Within SevenNet-l3i5 (machine-learned potential), TiLi2Al (Fm-3m) is found to have a volume per atom of 15 A^3/atom.
Within MACE-MPA-0 (machine-learned potential), magnesium titanium oxide (MgTiO3) (No. 160) is found to have a volume per atom of 12 A^3/atom. In the lab, MgTiO3 (R-3) shows a volume of 10.25 Å³/atom (diffraction).
the Ni-Rh-Al compound NiRhAl2 (No. 123) (at 12 GPa) was studied in DFT (PBEsol), where its volume per atom equals 12 A^3/atom.
Sr2HfRuO6 (C2/m) (+1.5% biaxial strain in the (001) plane) was studied in DFT (PBEsol), where its volume per atom equals 13 A^3/atom.